Compound & Symmetry & Theory & r2SCAN phonon thermal conductivity in the a direction at 300 K from Boltzmann transport theory [W/(m K)] & b-axis lattice thermal conductivity at 300 K from the Boltzmann transport equation with r2SCAN [W/(m K)] & κL,c(300 K) from DFT (r2SCAN) + phonon BTE [W/(m K)] & MFP below which phonons contribute 50% of κ_lat at 300 K (r²SCAN, BTE) [nm] & Isotope-pure κph at T = 300 K, averaged over directions (BTE, r2SCAN) [W/(m K)] & Proportion of heat-carrying phonon scattering due to four-phonon interactions in an r2SCAN BTE calculation at 300 K [%] & measured \\
\hline
chalcopyrite ZnGeAs2 & I-42d & DFT (r2SCAN) & 19.28 & 19.28 & 20.06 & 210.2 & 20.15 & 8.5 & thermal conductivity 11 W/(m K) (300 K), thermal conductivity 0.114 W/(cm K) (chalcopyrite) \\
Al2CTe & I-42d, tetragonal & DFT (r2SCAN) & 19.51 & 19.51 & 22.65 & 187.7 & 21.84 & 3.4 & - \\
SrAs & P-62m, hexagonal & r²SCAN+rVV10 & 4.42 & 4.42 & 4.53 & 26.5 & 4.47 & 7.2 & - \\
body-centered orthorhombic beryllium hydride & - & DFT (r2SCAN) & 15.25 & 11.18 & 16.98 & 26.7 & 14.47 & 36.5 & - \\